Simulation summary

| compound | symmetry | system | theory | remark | result | experiment |
|---|---|---|---|---|---|---|
| cadmium mercury telluride CdHg₂Te₃ | F222 | - | PBEsol | - | a 3.243 angstrom; lattice parameter b 8.093 angstrom; cell parameter along the c axis 24.41 angstrom; density ρ 9.291 g/cm^3; mean nearest-neighbor separation 2.954 angstrom; shortest nearest-neighbor distance 2.928 angstrom | - |
| In₄AlN₃P₂ | R3m | (11-20) slab, film thickness 5.5 Å | PET-OMat-S (machine-learned potential) | - | E_surf 0.54 J/m² | - |
| intermetallic TiV₅ | Cmmm | (100) slab, film thickness 4.3 Å | r²SCAN+D3(BJ)-ATM | - | E_surf 2.69 J/m² | - |
| cobalt iridium germanide CoIrGe₂ | P2₁ | - | HSE06 | doubtful: it includes the strain energy of another functional's geometry | mixing energy relative to CoGe and IrGe in the P213 structure -13.40 meV per atom | - |
| Sn₆Ge₅Si | P3m1 | substitutional gallium impurity at the germanium site (site 2 of 5), 1/15 substitution | HSE06 | - | ΔE_sub -0.39 eV | - |
| ordered In₀.₇₅Al₀.₂₅N | Pmm2 | neutral aluminum vacancy, supercell of 32 atoms | r²SCAN | - | net spin magnetic moment per cell 3 μ_B; largest atomic spin magnetic moment 0.563 μ_B | - |
| actinium lanthanum sulfide AcLaS₄ | Cm | - | v2-sregTM | - | conduction-band effective mass 0.62 m0 | - |
| beta-sodium azide | - | (10-10) slab, film thickness 8.4 Å | rev-vdW-DF2 | - | E_vac − E_CBM 2.76 eV | - |
| strontium copper selenide SrCu₂Se₂ | P-3m1 | (11-20) slab, film thickness 4.1 Å | r²SCAN | - | calculated bandgap 1.52 eV | - |
| strontium lanthanum iridium germanide SrLaIr₂Ge₄ | Amm2 | (010) slab, film thickness 6.6 Å | r²SCAN | - | density of states N(E) averaged over approximately EF ± 0.2 eV 0.654 states/eV per atom | - |
| intermetallic Ca₂Au₃InAl₄ | P-4m2 | substitutional mercury impurity at the indium site, 1/4 substitution | WC | - | density of states N(E) averaged over approximately EF ± 0.4 eV 0.411 states/eV per atom | - |
| Si (silicon) | P2₁/m | (010) slab, 9.6 Å layer with hydrogen surface passivation | HSE06 | - | calculated bandgap 2.33 eV | bulk Si (diamond cubic, Fd-3m): band gap = 1.17 eV (0 K, literature experimental gap versus temperature) |